First-principles data

Within optB88-vdW, rock-salt NbC (Fm-3m) (remark: the same as its TO mode, since it is a metal in this method) is found to have a Γ-point LO phonon wavenumber of 513 cm⁻¹.

AlV4S8 (F-43m) (on the r2SCAN structure) was studied in mBJ, where its calculated energy band gap equals 0.00 eV.

α-LiZnPO₄ was studied in r²SCAN+D3, where its total (electronic + ionic) dielectric constant equals 5.6.

YAG (Y3Al5O12) (Ia-3d) was studied in r²SCAN, where its electronic contribution to the dielectric constant equals 3.39. As measured, it has an electronic permittivity of 3.5 (garnet).

rock-salt CoO (Fm-3m) (geometry optimized at the r²SCAN+U level) was studied in r²SCAN+U with independent particles and HSE06's gap, at 589 nm, where its refractive index equals 2.21 and its optical anisotropy Δn equals 0.0251. Measurements on it find a refractive index of 2.33 (B1, at 589 nm).

Within r²SCAN, rock-salt EuO is found to have a spin magnetic moment of Eu of 6.63 μB. As measured, it has an ordered moment of 6.9 μB (rock salt, for Eu).

Rh₂VSn (I4/mmm) was studied in r²SCAN0 (remark: in its own antiferromagnetic order), where its magnetization M equals 0.00 μB per atom.

GaP was studied in r²SCAN, where its total (electronic + ionic) dielectric constant equals 11.4. Experimentally, GaP (F-43m) has a static permittivity of 11.1 (zincblende, 298 K).

Cs₂CdGe₃S₈ (P2₁2₁2₁) was studied in r²SCAN, where its average volume per atom equals 30.0 Å3/atom. In the lab, it shows a volume of 28.32 Å³/atom (293 K, diffraction).

chalcopyrite CuGaS₂ was studied in PET-OMAD, harmonic, on a structure that the potential relaxed and DFT didn't (remark: without LO-TO splitting), where its top zone-centre optical mode equals 351 cm⁻¹. Measurements on it find a highest zone-centre phonon of 372 cm⁻¹ (chalcopyrite, Raman spectroscopy).

Within LAK, Bi2ZnB2O7 (Pba2) is found to have a cell parameter a of 10.951 angstrom, a lattice parameter b of 11.140 angstrom and a c-axis lattice parameter of 4.947 angstrom. In the lab, Bi2ZnB2O7 (Pba2) shows a = 10.823, b = 11.016, c = 4.884 Å (293 K, diffraction, on the paper's own axes).

Within B3LYP, NiAs-type PtSn (P63/mmc) is found to have an average volume per atom of 21.3 Å3/atom. As measured, it has a volume of 19.78 Å³/atom (diffraction).

ZrSiS (P4/nmm) was studied in revPBE, where its cell parameter a equals 3.568 angstrom and its c-axis lattice parameter equals 8.192 angstrom. In experiments on it, a = 3.55 Å (tetragonal).

Ba₂TiGe₂O₈ (Cmm2) was studied in r²SCAN+rVV10, where its cohesive energy equals 5.84 eV per atom.

Heusler Ni2MnSn (Fm-3m) was studied in PBE+D3, where its average volume per atom equals 13.4 Å3/atom. Measurements on it find a volume of 13.85 Å³/atom (diffraction).

Within vdW-DF2, 211 MAX phase Nb₂AlC is found to have a cell parameter a of 3.176 angstrom and a c-axis lattice parameter of 14.069 angstrom. When it is measured, a = 3.107, c = 13.888 Å (polycrystal, aluminium-poor samples).

diaoyudaoite (NaAl₁₁O₁₇) was studied in LAK, where its enthalpy of formation equals -3.20 eV per atom.

Within BEEF-vdW, EuF₂ (Fm-3m) is found to have an enthalpy of formation of -3.93 eV per atom. In the lab, it shows a formation enthalpy of -4.104 eV/atom.

Within HSE06+D3, BaSi2O5 (Pnma) is found to have an enthalpy of formation of -3.12 eV per atom. Experiment gives it a formation enthalpy of -585.5 kcal/mol (298 K).

Within DFT-LDA, Ba₃ThSe₇ (Imm2) is found to have a cell parameter a of 5.711 angstrom, a lattice parameter b of 12.244 angstrom and a c-axis lattice parameter of 9.322 angstrom.

Within r²SCAN with independent particles and r²SCAN's gap, at 589 nm, LiIO3 (P63) (on the r2SCAN structure) is found to have a refractive index of 2.06 and an optical anisotropy Δn of 0.264. Measurements on LiIO3 (P63) find a refractive index of 1.86 (single crystal) and a size of the birefringence of 0.1406 (α, single crystal, at 1060 nm).

InBr (Cmcm) was studied in PBE+D3 (remark: of the electrons alone, at long wavelengths), where its refractive index equals 2.80 and its optical anisotropy Δn equals 0.334.

rhombohedral V₂O₃ was studied in r²SCAN+D4, where its cell parameter a equals 4.943 angstrom and its c-axis lattice parameter equals 13.933 angstrom. As measured, V2O3 (R-3c) has a = 4.952, c = 14.003 Å (corundum, single crystal, metallic phase).

orthorhombic CaH₂ was studied in r²SCAN0, where its cell parameter a equals 5.889 angstrom, its lattice parameter b equals 3.555 angstrom and its c-axis lattice parameter equals 6.759 angstrom. Experiment gives it a = 5.97, b = 3.602, c = 6.834 Å (150 K, diffraction, on the paper's own axes).

Within r²SCAN+rVV10, KAsSe₂ (Cc) is found to have a cell parameter a of 7.720 angstrom, a lattice parameter b of 10.449 angstrom, a c-axis lattice parameter of 12.673 angstrom and a lattice angle β of 108.74 deg.

Within QSGW, CsCl-type CsAu (Pm-3m) (single point on the r2SCAN geometry) is found to have a calculated energy band gap of 2.94 eV. In the lab, CsAu (Pm-3m) shows an optical gap of 2.5 eV (strong excitonic absorption threshold, weaker absorption at lower energies, optical absorption).

Y2Fe14B (P42/mnm) was studied in r²SCANh (remark: perhaps far from converged in the k-mesh), where its Debye temp. equals 443 K. As measured, it has a Debye temperature of 429 K (298 K).

HoPO4 (I41/amd) was studied in r²SCANh (remark: 4f levels left out), where its calculated min. direct gap equals 7.91 eV.

rock-salt MgS (Fm-3m) was studied in r²SCAN0 (remark: of the electrons alone, at long wavelengths), where its refractive index equals 2.16 and its optical anisotropy Δn equals 0.000. Experimentally, it has a refractive index of 2.271 (at 589 nm, 298 K).

rutile CrO2 (P42/mnm) was studied in B3LYP, where its spin magnetic moment of Cr equals 1.83 μB.

YNi₂B₂C (I4/mmm) was studied in rVV10, where its magnetization M equals 0.00 μB per atom.

ZrS₃ (P2₁/m) was studied in revPBE+D3, where its cell parameter a equals 5.044 angstrom, its lattice parameter b equals 3.588 angstrom, its c-axis lattice parameter equals 8.716 angstrom and its lattice angle β equals 97.14 deg. In the lab, it shows a = 5.12, b = 3.62, c = 8.98 Å (powder X-ray diffraction, on the paper's own axes).